First-principles data

[HSE06] K2MgCl4 (I4/mmm): calculated least direct gap = 6.57 eV
[HSE06] InBN2 (R-3m): calculated least direct gap = 3.20 eV, density = 5.15 g/cm³, energy above competing phases = 361 meV/atom
[HSE06+D3] rocksalt silver bromide (Fm-3m): calculated least direct gap = 3.93 eV, density = 6.72 g/cm³; vs measured: density 6.47 g/cm³ (single crystal, 293 K); AgBr (phase not stated): smallest direct gap 4.44 eV (4.2 K, exciton peak plus binding energy, optical absorption)
[HSE06] NaRbSiO3 (Pc): calculated least direct gap = 5.69 eV
[HSE06] Pb3P4O13 (P-1): calculated least direct gap = 5.52 eV
[r2SCAN] BaGeN2 (Cmce): calculated least direct gap = 2.70 eV
[HSE06] Sr2NiTiO6 (Fm-3m): calculated least direct gap = 1.67 eV
[HSE06] Sn3NBr3 (P-6): calculated least direct gap = 3.17 eV
[HSE06] Ti2DyNaO6 (Pmc21) (remark: 4f levels left out): calculated least direct gap = 4.58 eV
[HSE06] HgCl2 (R-3m): calculated least direct gap = 3.43 eV; vs measured: HgCl2 (Pnma): band gap 4.4 eV
[r2SCAN+rVV10] In2BaBr4 (I-42d): calculated least direct gap = 3.27 eV
[HSE06] Ga2O3 (gallium oxide) (Cmc21): calculated least direct gap = 4.03 eV; vs measured: Ga2O3 (β, C2/m): smallest direct gap 4.9 eV (ARPES)
[HSE06] SnGaSbO6 (P312): calculated least direct gap = 3.07 eV, density = 6.83 g/cm³, energy above competing phases = 54 meV/atom
[r2SCAN] Zn2KF5 (Cmmm): calculated least direct gap = 5.89 eV
[HSE06] K2Pt3Te4 (Fmmm): calculated least direct gap = 1.43 eV
[HSE06] HoVO4 (holmium orthovanadate) (I41/a) (remark: 4f levels left out): calculated least direct gap = 4.31 eV; vs measured: HoVO4 (I41/amd): band gap 3.79 eV (optical absorption)
[HSE06] BaTiS3 (barium titanium sulfide) (P63mc): calculated least direct gap = 0.63 eV; vs measured: BaTiS3 (hexagonal, P63cm): band gap 0.3 eV (approximate value)
[HSE06] AlBiCl6 (P21/c): calculated least direct gap = 5.04 eV
[HSE06] Nd2Ti2O7 (neodymium dititanate) (I-42d) (remark: 4f levels left out): calculated least direct gap = 4.58 eV
[HSE06] CaHBO3 (P21): calculated least direct gap = 6.60 eV
[HSE06] AgYS2 (I41md): calculated least direct gap = 3.15 eV
[r2SCAN+rVV10] GaPSeS3 (P21/c): calculated least direct gap = 2.41 eV
[r2SCAN] CaGeP2S6 (P21): calculated least direct gap = 2.63 eV
[HSE06] Tl2TeS2 (Imm2): calculated least direct gap = 0.80 eV